HSE06 gives Li3Cu2Al3Se6I2 (I-43m) a calculated minimum direct band gap of 2.95 eV.
r²SCAN+rVV10 predicts that Al3AsS3 (Pmn2_1) has a net spin moment of 0.0 μB per atom.
r2SCAN gives Al2Ge2O7 (C2/c) a volume per atom of 11 Å^3/atom. Measurements on it find a volume of 11.39 Å³/atom (diffraction).
r²SCAN+D4 predicts that Bi4Se2S (R-3m) has a calculated Eg of 0.0 eV.
r2SCAN predicts that Ni4P4Tb3 (Immm) has a volume per atom of 15 Å^3/atom.
r2SCAN predicts that Sc3C2 (Fddd) has a calculated Eg of 0.0 eV.
r2SCAN gives Sc6Pd6CuAl16 (Fm-3m) a rigidity modulus of 67 GPa and a Young's modulus E of 168 GPa.
r2SCAN gives O7SeV2 (P2_12_12_1) a stabilisation energy of the self-trapped hole relative to the delocalised hole of 1.09 eV and a self-trapped hole level depth of 2.69 eV.
r2SCAN gives CeThTi6O16 (Cm) a ρ_calc of 5.17 g/cm³, a formation energy ΔEcp relative to the most competing phases of 80 meV per atom and an E_coh of 6.88 eV per atom.
RPBE gives a (10-12) slab of Ni3Sc2Si (P6_3/mmc) (remark: on (10−12), next to Ni and Sc) a RPBE energy barrier for dissociative chemisorption of N2(g) of 0.60 eV, a dissociation barrier of adsorbed N2 (RPBE) of 1.11 eV, a DFT-RPBE transition state energy for dissociative chemisorption of N2 of 0.60 eV and a DFT-RPBE energy of side-by-side N2 dissociation products of -0.18 eV.
a hybrid's calculation of manganese's light (HSE06 ΔSCF on r²SCAN+U's structure, scaled to measurement) predicts that tetragonal CdF3Rb has an Eem(Mn²⁺) of 2.24 eV.
r2SCAN predicts that O10SnTa2Te (P1) has a net spin moment of 0.0 μB per atom.
HSE06 predicts that GeSi8 (I4_1/amd) has a calculated minimum direct band gap of 1.10 eV and a calculated band gap including spin-orbit coupling of 1.07 eV.
r²SCAN+rVV10 gives CsY10O10 (I4/mmm) a volume per atom of 24 Å^3/atom.
HSE06 gives ordered BeSe0.5S0.5 (Pmc2_1) a HSE06 hole complexity factor of 1.3, a HSE06 hole effective mass along the lightest direction of 0.26 mₑ, a largest principal hole effective mass (HSE06) of 1.58 mₑ, a smallest HSE06 direct gap between the top two valence bands near the band edge of 0.18 eV, an assured valence-band Fermi surface complexity factor Nv*K* from HSE06 of 1.3 and an assured m*_DOS,h (HSE06) of 0.62 mₑ.
r2SCAN predicts that MnFe3Ge4 (R3) has a volume per atom of 13 Å^3/atom.
r2SCAN predicts that a (100) slab of Al4Ga2Mg2O11 (C2/m) has a valence band maximum below the vacuum level of 7.5 eV.
r2SCAN gives a (110) slab of NiSc2Si6 (Cmmm) (without spin polarization) a surface energy of 1.4 J/m2.
r2SCAN gives La2O5Sr2 (R-3m) (elements: metals) a minimum anti-site pair energy of 0.40 eV.
r2SCAN predicts that BSi3Ta5 (P6_3/mcm) has a net spin moment of 0.0 μB per atom.
HSE06 gives ScNiAs (P63/mmc) a calculated Eg of 0.0 eV.
HSE06 predicts that N6O4Si9 (Cm) has a calculated Eg of 1.3 eV.
r2SCAN predicts that Be2CuPt (P2_1) has a heat of formation of -0.4 eV per atom.
r2SCAN gives sulvanite-type Cu3S4Ta a rigidity modulus of 27 GPa and a Young's modulus E of 67 GPa.
r2SCAN predicts that O32Rh16Sr5 (Cm) has a rigidity modulus of 38 GPa and a Young's modulus E of 97 GPa.
r²SCAN+rVV10 gives CsNaLa2Th5Sb8 (P-3m1) a volume per atom of 35 Å^3/atom.
r²SCAN+rVV10 gives SbP8 (C2/m) a ρ_calc of 3.19 g/cm³, a formation energy ΔEcp relative to the most competing phases of 35 meV per atom, an E_coh of 3.43 eV per atom and a density of states at the Fermi energy of 0.12 per eV per atom.
r2SCAN gives Y16PtSi11 (P-4) a ρ_calc of 4.71 g/cm³, a formation energy ΔEcp relative to the most competing phases of 32 meV per atom, an E_coh of 5.23 eV per atom and a density of states at the Fermi energy of 0.33 per eV per atom.
HSE06 gives CaPo (P6_3/mmc) a calculated minimum direct band gap of 2.34 eV, a calculated band gap including spin-orbit coupling of 1.31 eV, a ρ_calc of 5.89 g/cm³ and a formation energy ΔEcp relative to the most competing phases of 14 meV per atom. Measurements on CaPo (halite type, Fm-3m) find a density of 6.04 g/cm³.
r2SCAN predicts that HfN4ScTi2 (P6_3mc) has a volume per atom of 10 Å^3/atom.
HSE06 gives Mg2CdS3 (Cmc21) a calculated minimum direct band gap of 3.70 eV and a calculated band gap including spin-orbit coupling of 3.67 eV.
r²SCAN+rVV10 gives YWB4 (Pbam) a net spin moment of 0.0 μB per atom.